{"compound": "Co7RhNi2", "space_group": "P3m1, No. 156", "method": "r²SCAN", "mean atomic volume [Å³/atom]": 11}
{"compound": "MoAl8", "space_group": "I4/mmm, No. 139", "method": "HSE06", "mean atomic volume [Å³/atom]": 16}
{"compound": "In5GaP6", "space_group": "P3m1", "system": "+1% biaxial strain in the (0001) plane", "method": "GFN1-xTB (tight binding)", "mean atomic volume [Å³/atom]": 26}
{"compound": "TaPtTe5", "space_group": "Cmcm, No. 63", "method": "rev-vdW-DF2", "mean atomic volume [Å³/atom]": 28}
{"compound": "LaPtAlGe", "space_group": "Cmcm, No. 63", "system": "uniaxial strain ∥ [010]: +2%", "method": "r²SCAN", "mean atomic volume [Å³/atom]": 21}
{"compound": "NiAs-type MgTe", "space_group": "P63/mmc", "system": "-1% uniaxial strain along [1-100]", "method": "SCAN0", "mean atomic volume [Å³/atom]": 26, "experimental value": "unstrained MgTe (P63mc): volume 32.42 Å³/atom (diffraction)"}
{"compound": "Sr2LaTaO6", "space_group": "C2/m, No. 12", "system": "biaxially strained by -2% in the (001) plane", "method": "r²SCAN", "mean atomic volume [Å³/atom]": 15}
{"compound": "Ti3SiB", "space_group": "Cmcm, No. 63", "system": "under 4 GPa", "method": "PET-OMAD-S (machine-learned potential)", "mean atomic volume [Å³/atom]": 14}
{"compound": "laitakarite (Bi4Se3)", "method": "GFN1-xTB (tight binding)", "remark": "doubtful: it relaxed to a cell whose proportions differ from the given one's by over 8%", "mean atomic volume [Å³/atom]": 27, "experimental value": "volume 30.08 Å³/atom (diffraction)"}
{"compound": "Bi2Te3", "space_group": "Fdd2", "system": "-1% biaxial strain in the (100) plane", "method": "PBEsol", "mean atomic volume [Å³/atom]": 34, "experimental value": "unstrained Bi2Te3 (R-3m): volume 33.95 Å³/atom (diffraction)"}
{"compound": "Cu3Co4Ni5", "space_group": "Pmm2", "method": "PBEsol", "mean atomic volume [Å³/atom]": 11}
{"compound": "KTlZn2P2", "space_group": "P-3m1, No. 164", "method": "r2SCAN-L", "mean atomic volume [Å³/atom]": 24}
{"compound": "ZnSiP2", "space_group": "Pna2_1, No. 33", "system": "uniaxial strain ∥ [100]: -0.75%", "method": "HSE06", "mean atomic volume [Å³/atom]": 19}
{"compound": "Hg2PbBi5", "space_group": "Cm, No. 8", "method": "PBEsol", "mean atomic volume [Å³/atom]": 29}
{"compound": "VHg5Ag2", "space_group": "I4/mmm", "method": "PET-OMat-S (machine-learned potential)", "mean atomic volume [Å³/atom]": 21}
{"compound": "ZrCo6P4", "space_group": "P-6m2, No. 187", "system": "biaxially strained by -1.2% in the (10-10) plane", "method": "r²SCAN", "mean atomic volume [Å³/atom]": 11}